DFT results

Formula, Symmetry, System, observed, Functional, Remark, Result
orthorhombic GaB5N4P2, Amm2, -, -, PBE+D3(BJ), doubtful: the gap is so narrow that the bands may be inverted, directionally averaged hole effective mass (harmonic mean) 0.516 m0
monoclinic Sc2BN3, C2/m, -, -, PET-OMAD-S (machine-learned potential), -, heat of formation -1.04 eV atom⁻¹
CsCl-type IrGa, Pm-3m, -, -, PBEsol, "doubtful: differences from other cells or methods may come from unequal k-meshes, smearings or other settings", K0 250 GPa
hexagonal In2BN3, P63mc, -, -, PBE+D2, -, calculated min. direct gap 0.398 eV
tetragonal YGaN2, P4/mmm, -, -, r2SCAN, -, K0 170 GPa
monoclinic Cu3In2AlO6, C2/m, "uniaxial ε_[001] = +4.5%, ε⊥ = 0", -, PBE, -, CBM effective mass 0.46 m0
GeSSe, -, "sheet, +3% biaxial strain in its plane", -, PBEsol, doubtful: the gap is so narrow that the bands may be inverted, directionally averaged hole effective mass (harmonic mean) 0.390 m0
monoclinic ordered AlTa0.5Nb0.5O4, Cm, -3% (001) biaxial strain, -, PET-MAD-S 1.6+D3(BJ) (machine-learned potential), -, V/N 11.6 A^3/atom
monoclinic SbGaSe2Te, Cm, -1% (100) biaxial strain, -, PBE+D3(BJ), -, maximum first-shell Sb–neighbour separation r_max 3.036 Å; (100) out-of-plane strain 1.121 %
Pb7S6Se, C2/m, +1% uniaxial strain along [001], -, r2SCAN, -, directionally averaged hole effective mass (harmonic mean) 0.149 m0; strain energy 0.457 meV atom⁻¹; uniaxial stress (tension positive) 0.546 GPa
rhombohedral Er2Cr15Al2, R-3m, -, -, PBE, -, heat of formation 0.16 eV atom⁻¹
cubic PtAl, Pm-3m, same cell size and shape as CoAl, -, PBE, -, "near-Fermi-level density of states (DOS, window half-width ≈ 0.2 eV) 0.296 states/eV per atom; average electron speed at the Fermi level 10.41 10⁵ m/s"
trigonal ordered Ge0.5Si0.5O2, P321, -, -, r2SCAN, -, unit-cell edge length a 5.105 Å; cell length c 8.888 Å; density ρ 2.727 g/cc; average nearest-neighbor distance ⟨dNN⟩ 1.659 Å; minimum first-shell distance around Ge 1.717 Å; maximum first-shell Ge–neighbour separation r_max 1.743 Å
monoclinic Tl2Ga2SbBi3, Pm, -2.4% (001) biaxial strain, -, WC, -, "near-Fermi-level density of states (DOS, window half-width ≈ 0.2 eV) 0.483 states/eV per atom"
MnFeCo2Ni4, C2/m, -, -, PBEsol, -, minimum first-shell distance around Mn 2.462 Å; maximum first-shell Mn–neighbour separation r_max 2.476 Å
tetragonal PtCd2Zn, P4/mmm, +2% [001] uniaxial strain, -, PBEsol, -, "near-Fermi-level density of states (DOS, window half-width ≈ 0.2 eV) 0.345 states/eV per atom; average electron speed at the Fermi level 9.662 10⁵ m/s"
trigonal AuCuSnSb, P3m1, -, -, r2SCAN, -, heat of formation -0.06 eV atom⁻¹
calomel (HgCl), -, -, "highest zone-centre phonon 270 cm⁻¹ (A1g symmetric Hg-Cl stretch, Raman)", PBEsol+D3(BJ), doubtful: it relaxed to a cell whose proportions differ from the given one's by over 8%; without LO-TO splitting, ω_max(Γ) 268 1/cm
Rh2O3, R-3c, -, -, r2SCAN, -, CBM effective mass 2.70 m0
orthorhombic KSrFeO3, Cmce, -, -, r2SCAN, -, net spin moment 0.00 Bohr magnetons per atom
ordered Hf0.5Zr0.5NBr, -, "2D sheet, uniaxially strained in-plane by +1.5%, normal to a shortest lattice vector", -, r2SCAN, -, ionization energy 6.50 eV
cubic AlSb, -, -, band gap 1.65 eV (indirect), HSE03, -, calculated band gap 1.72 eV
SnGe, I-4m2, -, -, PBE, -, "near-Fermi-level density of states (DOS, window half-width ≈ 0.2 eV) 0.427 states/eV per atom; average electron speed at the Fermi level 12.38 10⁵ m/s"
rhombohedral GaInO3, R32, -, -, PBEsol, -, density ρ 6.886 g/cc; average nearest-neighbor distance ⟨dNN⟩ 2.031 Å; unit-cell edge length a 5.284 Å; cell length c 13.92 Å; average Ga-site bond length (6 nearest neighbors) 2.028 Å
rhombohedral Zr4Pt3NiGe4, R3m, -, -, PBEsol, -, calculated band gap 0.89 eV
trigonal ordered Si0.5Ge0.5, P3m1, -0.8% (0001) biaxial strain, -, PBE, -, unit-cell edge length a 3.930 Å; cell length c 13.02 Å; density ρ 3.841 g/cc; average nearest-neighbor distance ⟨dNN⟩ 2.398 Å; minimum first-shell distance around Ge 2.413 Å; maximum first-shell Ge–neighbour separation r_max 2.497 Å
tetragonal Fe6PdNi, P4/mmm, "-4.5% equibiaxial strain in (001), other strain components zero", -, PBEsol, -, maximum site-projected spin moment 2.502 Bohr magnetons; average in-plane stress (tensile positive) -20.75 GPa
WC-type NbN, P-6m2, -2.4% (10-10) biaxial strain, -, PET-OMat-S (machine-learned potential), without LO-TO splitting, ω_max(Γ) 585 1/cm
Sr2TiSnO6, Fm-3m, -0.5% biaxial strain in the (110) plane, -, PET-MAD-S 1.6+D3(BJ) (machine-learned potential), -, strain energy 0.683 meV atom⁻¹; average in-plane stress (tensile positive) -1.780 GPa
anatase-type ZrO2, -, -1.5% [001] uniaxial strain, unstrained ZrO2 (phase not stated): band gap 5.8 eV (indirect), GW (G0W0 from PBEsol), -, calculated band gap 5.66 eV
hexagonal TmSb, P63/mmc, -, TmSb (Fm-3m): volume 28.14 Å³/atom (diffraction), PBE, -, V/N 31.0 A^3/atom
Ag2ClI, Amm2, -, -, LDA, doubtful: it relaxed to a cell whose proportions differ from the given one's by over 8%, V/N 21.6 A^3/atom